Simulation summary

Task: estimate the r2SCAN+rVV10 result for AgAlCuS4Zn (I-4, #82).
Answer: volume per atom 19.6 Å³ per atom

Task: estimate the DFT (r2SCAN) result for N2RbRe (Fd-3m, #227).
Answer: volume per atom 19.7 Å³ per atom

Q: What does DFT (r2SCAN) give for AsKLiNa (R3m, #160)?
A: The volume per atom is 26.0 Å³ per atom.

Task: estimate the DFT (r2SCAN) result for K3PSr2 (P4/nmm, #129).
Answer: volume per atom 52.1 Å³ per atom

Q: What does r2SCAN+rVV10 give for HfF3 (Pm-3m)?
A: The volume per atom is 18.0 Å³ per atom.

Q: What does rev-vdW-DF2 give for SiCO4 (I-4)?
A: The volume per atom is 10.4 Å³ per atom.

When ZrI3 (P63/mcm) is measured, the volume is 37.78 Å³/atom (diffraction).
Task: estimate the r2SCAN+rVV10 result for ZrI3 (Pmmn).
Answer: volume per atom 38.4 Å³ per atom

Task: estimate the DFT (r2SCAN) result for CuNi2Sr2 (P-3m1, #164).
Answer: volume per atom 25.7 Å³ per atom

In the lab, GeO2 (P42/mnm) shows a volume of 9.22 Å³/atom (diffraction).
Q: What does DFT (r2SCAN) give for alpha-PbO2-type GeO2 (Pbcn)?
A: The volume per atom is 9.1 Å³ per atom.

Task: estimate the DFT (r2SCAN) result for Au2Si2Y (I4/mmm, #139).
Answer: volume per atom 18.4 Å³ per atom

Task: estimate the vdW-DF-cx result for TeTiZr (Pnma, #62).
Answer: volume per atom 19.8 Å³ per atom

Q: What does DFT (r2SCAN) give for As2GaTm2 (P4/nmm, #129) (spin polarization neglected)?
A: The volume per atom is 22.6 Å³ per atom.

Task: estimate the DFT (r2SCAN) result for Zn4Si (P-3m1).
Answer: volume per atom 14.6 Å³ per atom

Q: What does hybrid DFT (HSE06) give for CsF6Fe (R-3, #148)?
A: The volume per atom is 18.3 Å³ per atom.

When CdP2 (Pna21) is measured, the volume is 23.07 Å³/atom (diffraction).
Q: What does DFT (r2SCAN) give for CdP2 (I4_122, #98)?
A: The volume per atom is 22.4 Å³ per atom.

Task: estimate the r2SCAN+rVV10 result for InO6Sb3 (Ia-3, #206).
Answer: volume per atom 16.7 Å³ per atom